DFT results

Task: estimate the r²SCAN result for GaAl$_3$O$_6$ (space group R-3).
Answer: calculated width of the largest electronic gap close to E$_F$ 5.296 eV and calculated energy of the lowest unoccupied state relative to the highest occupied state 5.296 eV
In the lab, GaAl3O6 (alloy, R-3c) shows a band gap of 7.88 eV (film, XPS energy-loss onset).